Q: What does HSEsol give for Ti3Fe2Zn in P4/mmm, no. 123 (at p = 7.5 GPa) (remark: without LO-TO splitting)?
A: The highest Γ-point phonon frequency is 395 cm-1.

Task: estimate the DFT-PBEsol result for MoCu in Pmma, no. 51.
Answer: cell volume per atom 13.4 Å^3/atom

Q: What does SevenNet-l3i5 (machine-learned potential) give for GaGeSb in P-3m1, no. 164?
A: The cell volume per atom is 27.4 Å^3/atom.

Q: What does optB88-vdW give for MgHg3S2Te2 in R3m, no. 160?
A: The lowest Γ-point phonon frequency excluding acoustic modes (imaginary reported as negative) is 14.65 cm-1.

Task: estimate the DFT (r2SCAN) result for InHCl in I4/mmm, no. 139 (at p = 6 GPa) (remark: doubtful: two programs disagree under PBEsol; without LO-TO splitting).
Answer: highest Γ-point phonon frequency 4317 cm-1

Task: estimate the hybrid DFT (HSE06) result for SrCaLa2Cu in P4/mmm, no. 123 (remark: without LO-TO splitting).
Answer: highest Γ-point phonon frequency 200 cm-1

Task: estimate the hybrid DFT (HSE06) result for B3N2Sb in R32, no. 155.
Answer: calculated energy band gap 1.03 eV

Q: What does EV93 give for In2Al2NSb3 in Amm2, no. 38 (remark: doubtful: the gap is so narrow that the bands may be crossed or inverted)?
A: The calculated Eg (direct) is 0.426 eV.

Task: estimate the hybrid DFT (HSE06) result for LaTiN2 in P4/mmm (on the lattice of LaMoN2).
Answer: N(E) within ~0.2 eV of EF 0.220 states/eV per atom and mean Fermi speed 4.748 10⁵ m/s

Task: estimate the DFT-PBEsol result for RhB in P63/mmc.
Answer: lowest Γ-point phonon frequency excluding acoustic modes (imaginary reported as negative) 213.6 cm-1

Task: estimate the r2SCAN+SOC result for CaZnAsN in P4/nmm, no. 129 (keeping the CaNiAsN lattice).
Answer: N(E) within ~0.2 eV of EF 0.169 states/eV per atom

Task: estimate the DFT-PBEsol result for In2AlAs3 in Cm, no. 8.
Answer: N(E) within ~0.2 eV of EF 0.387 states/eV per atom

Q: What does PET-MAD-S 1.6+D3(BJ) (machine-learned potential) give for Sr2SF2 in P-3m1?
A: The cell volume per atom is 20.5 Å^3/atom.

Task: estimate the DFT-PBEsol result for Al2SiSe in I-42d, no. 122.
Answer: ΔEf -0.26 eV atom⁻¹

Q: What does MS-B86bl give for Mo2CuC in P6_3/mmc, no. 194?
A: The cell volume per atom is 12.8 Å^3/atom.

Measurements on unstrained BiFeO3 (R3c) find an ordered moment of 3.8 μB (for Fe, approximate).
Task: estimate the DFT (r2SCAN) result for rhombohedral BiFeO3 in R3c (-1% biaxial strain in the (10-10) plane).
Answer: largest atomic spin magnetic moment 3.875 μ_B, strain energy Es 1.075 meV per atom and ⟨σ∥⟩ (tension positive) -1.442 GPa

In experiments on Nb3Au (Pm-3n), the volume is 17.66 Å³/atom (diffraction).
Task: estimate the optPBE-vdW result for Nb3Au in Pm-3n.
Answer: cell volume per atom 18.0 Å^3/atom

Q: What does rVV10 give for Ti2RhPtGa2 in P-6m2, no. 187?
A: The cell volume per atom is 15.5 Å^3/atom.

Task: estimate the DFT (LDA) result for Ca2LaSe3 in Immm, no. 71.
Answer: N(E) within ~0.2 eV of EF 0.363 states/eV per atom

Task: estimate the DFT-PBEsol result for Ti2ZrVGe2 in P-4m2.
Answer: cell volume per atom 16.3 Å^3/atom

Q: What does DFT (r2SCAN) give for CsBr2 in C2/m, no. 12?
A: The lowest Γ-point phonon frequency excluding acoustic modes (imaginary reported as negative) is 16.86 cm-1, the ε∞ (isotropic average) is 3.435 and the orientationally averaged refractive index in the long-wavelength limit is 1.853.

Q: What does r2SCAN+D3(BJ) give for BaSrAu2Sn in C2, no. 5?
A: The N(E) within ~0.4 eV of EF is 0.329 states/eV per atom.

Task: estimate the DFT-PBEsol result for Mg4ZnSe2Te3 in R3m, no. 160.
Answer: cell volume per atom 29.4 Å^3/atom

Q: What does DFT-PBEsol give for In2GaBP4 in Pmm2, no. 25?
A: The max. Γ phonon freq. (computed cell) is 619.9 cm-1.